Calculated properties

Calculations on a neutral vacant Al site (VAl) in triclinic titanium aluminum nitride (Ti₂AlN₃) (No. 2) (simulation box of 36 atoms) with r2SCAN yield an average DOS within approximately ±0.4 eV of the Fermi level of 0.230 states/eV per atom.
Measurements on SnSe (orthorhombic (GeS-type, Pnma)) find an electron affinity of 4.03 eV ((100) face, photoemission plus optical absorption). With rev-vdW-DF2, we obtain for a two-dimensional structure of orthorhombic tin selenide (No. 62) (1L) an E_vac − E_CBM of 3.6 eV.
With PBE, we obtain for the (11-20) surface of CdSiN2 (R3m) (9.4 Å film) an E_vac − E_CBM of 4.6 eV.
Calculations on cubic Ba₃Sr intermetallic (No. 225) with revPBE yield a bulk modulus B_0 of 20 GPa.
With HSE06, we obtain for a neutral vacant N site (VN) (site 2 of 4) in monoclinic GeSi₂N₄ (No. 11) (simulation box of 28 atoms) (remark: doubtful) a net spin magnetisation per cell of 0.000 Bohr magnetons and a largest single-site spin moment (m_max) of 0.000 Bohr magnetons.
With HSEsol, we obtain for the (010) facet of orthorhombic TiGeO₄ (No. 65) (6.5-Å-thick slab) an ionisation energy of 9.1 eV.
Calculations on monoclinic Zn₄Mg₄Te₅Se₃ (No. 6) with PBEsol yield an electron effective mass of 0.11 m_e.
With r2SCAN, we obtain for a sheet of WMoTe4 an E_vac − E_F of 4.6 eV.